Simulation summary

Experimentally, Ni2SiO4 (Fd-3m) has a volume of 9.30 Å³/atom (293 K, diffraction). Within MACE-MPA-0 (machine-learned potential), Ni2SiO4 spinel is found to have a cell volume per atom of 9.6 Å3/atom.

Within SevenNet-l3i5 (machine-learned potential), LuNiIn2 (space group Cmcm) (remark: doubtful: it relaxed to a cell whose proportions differ from the given one's by over 8%) is found to have a formation energy per atom of -0.42 eV/atom.

MoVB3 (space group Amm2) (Amm2 configuration, 39% heteroatomic pairs) was studied in HSE06 (remark: doubtful: it includes the strain energy of another functional's geometry), where its formation energy per atom equals -0.64 eV/atom.

Within MN12-SX, Al3InP2SbAs (space group Cm) (under biaxial strain of +1% in the (100) plane) is found to have a calculated direct band gap of 1.299 eV.

In the lab, unstrained PtCs2Cl6 (Fm-3m) shows an optical gap of 2.16 eV (powder). vacancy-ordered double perovskite PtCs2Cl6 (uniaxial [110] strain of +0.8%) was studied in GW (G0W0 from r²SCAN), where its calculated energy band gap equals 4.56 eV.

CdSnO3 (space group R-3c) was studied in LDA (remark: doubtful: it includes the strain energy of another functional's geometry), where its formation energy per atom equals -1.70 eV/atom.

Within HSE06, In7Te (space group Fm-3m) (uniaxial [111] strain of +1.6%) (remark: doubtful) is found to have a density of states within about 0.2 eV of the Fermi energy of 0.395 states/eV per atom.

Cu2HgPbSe2Te2 (space group C2) (-1% uniaxial strain along [001]) was studied in r2SCAN, where its density of states within about 0.2 eV of the Fermi energy equals 0.245 states/eV per atom, its strain energy equals 0.276 meV/atom and its stress along the uniaxial loading direction (positive for tension) equals -0.294 GPa.